Computed values

We ran r2SCAN+U on Mn3(PO4)2 (space group R-3m) and found that its volume is 10.8 Å³ per atom. As measured, Mn3(PO4)2 (P21/c) has a volume of 12.00 Å³/atom (diffraction).

When Ag3TeI (space group R3) is calculated with DFT-r2SCAN, the volume is 27.0 Å³ per atom.